## A15 Ti<sub>3</sub>Ir
rVV10 results
volume: 16 Å³/atom
expt.: volume = 15.71 Å³/atom (diffraction)